{"compound": "GaAlSb2", "space_group": "P-4m2, tetragonal", "method": "LDA", "shear modulus (Hill average) [GPa]": 31.73, "Young's modulus (Hill average) [GPa]": 80.02, "elastic constant C11 [GPa]": 104.0, "elastic constant C12 [GPa]": 22.36, "elastic constant C13 [GPa]": 41.04}
{"compound": "tetragonal ZrO2", "system": "-1.5% axial strain in the [110] direction", "method": "GGA-PBE", "volume [Å³ per atom]": 11.3, "lab value": "unstrained ZrO2 (P42/nmc): volume 11.16 Å³/atom (diffraction)"}
{"compound": "Sc3InGaN5", "space_group": "Cm", "system": "-1.2% biaxial strain in the (001) plane", "method": "GGA-PBEsol", "energy relative to the unstrained cell [meV/atom]": 4.207, "mean in-plane stress, positive in tension [GPa]": -4.970}
{"compound": "ZrAgZnC2", "space_group": "I-4m2", "method": "GGA-PBE", "remark": "without LO-TO splitting", "top optical phonon [cm⁻¹]": 605}
{"compound": "AgAlOSe", "space_group": "Pmm2, orthorhombic", "system": "at p = 0.5 GPa", "method": "PBE+D3(BJ)", "longest distance from Ag to its first shell of neighbours [Å]": 2.899, "change in volume [%]": -2.336}
{"compound": "Ta2O5", "space_group": "Pmmn, orthorhombic", "system": "(010) biaxial strain, ε = -1%", "method": "MACE-MPA-0+D3(BJ) (machine-learned potential)", "remark": "doubtful", "energy relative to the unstrained cell [meV/atom]": 4.160, "mean in-plane stress, positive in tension [GPa]": -4.842}
{"compound": "Pb2HfTiO6", "space_group": "P4/mmm, tetragonal", "system": "at p = 20 GPa", "method": "GGA-PBEsol", "calculated band gap [eV]": 1.55}
{"compound": "CdP2SnS6", "space_group": "R-3, rhombohedral", "system": "R-3 configuration, 0% heteroatomic pairs", "method": "PET-OMat-S (machine-learned potential)", "remark": "doubtful: it includes the strain energy of another functional's geometry", "energy of formation [eV per atom]": -0.36}
{"compound": "Ga4N2PAs", "space_group": "Pm, monoclinic", "system": "(010) biaxial strain, ε = +1.6%", "method": "GGA-PBEsol", "longest distance from P to its first shell of neighbours [Å]": 2.419, "strain normal to the (010) plane [%]": -1.213}
{"compound": "Li2MnP2O7", "space_group": "C2/c, monoclinic", "method": "r²SCAN", "largest spin moment on one atom [μB]": 4.550}
{"compound": "delta-NbN", "method": "rev-vdW-DF2", "density of states within about 0.2 eV of the Fermi level [states/eV per atom]": 0.494}
{"compound": "GeSiO4", "space_group": "C2, monoclinic", "system": "under uniaxial strain of +2.4% in the [100] direction, other dimensions fixed", "method": "HSE06@PBE", "calculated band gap [eV]": 5.55}
{"compound": "LiPO2", "space_group": "P3m1, trigonal", "method": "PBE+D3(BJ)", "density [g/cm³]": 2.448, "mean distance to the nearest neighbour [Å]": 1.812, "lattice constant a [Å]": 3.489, "lattice constant c [Å]": 4.499, "mean distance from the P site to its 4 nearest neighbours [Å]": 1.912}
{"compound": "rock-salt PbSe", "space_group": "Fm-3m", "system": "+1.6% uniaxial strain along [110]", "method": "GGA-PBEsol", "energy relative to the unstrained cell [meV/atom]": 1.257, "uniaxial stress, positive in tension [GPa]": 0.905}
{"compound": "rock-salt SnP", "method": "GGA-PBEsol", "density [g/cm³]": 5.944, "mean distance to the nearest neighbour [Å]": 2.755, "lattice constant a [Å]": 5.510, "shortest distance from Sn to another atom [Å]": 2.755, "lab value": "density 5.86 g/cm³ (NaCl type, high-pressure phase quenched to ambient, powder X-ray diffraction), a = 5.536 Å (NaCl type)"}
{"compound": "V2SeO6", "space_group": "P4_2/mnm, tetragonal", "method": "PBE+U", "largest spin moment on one atom [μB]": 1.080}